First-principles data

[TASK] orthorhombic SnHfS₄ (#26), 2D slab, 2 layers: theoretical Eg = 1.17 eV
[HSE03] Pd8Al2Sb (C2/m), (100) surface, 13.2 Å film: theoretical Eg = 0.00 eV
[N12-SX] cubic AlKFr₂Cl₆ (#225), (110) surface plane, 7.5 Å film: theoretical Eg = 5.20 eV
[HSE12s] Mg2Pd2Ga3, (001) film, about 12 Å thick (on the ordered crystal's own axes), with Al for the outermost Ga: theoretical Eg = 0.00 eV
[vdW-DF3-opt1] tetragonal CuCo₂Ti₂ (#127): theoretical Eg = 0.00 eV
[HSE06+D3(BJ)] orthorhombic WSSe (#51): theoretical Eg = 1.43 eV; vs measured: WSSe (P3m1): optical gap = 1.9 eV (film, 1 layer, 0 K, photoluminescence)
[HISS] hexagonal Ni₃CoNb₂ (#194): theoretical Eg = 0.00 eV
[PBEsol+D3(BJ)] monoclinic Ag₃KTe₂ (#12): theoretical Eg = 0.19 eV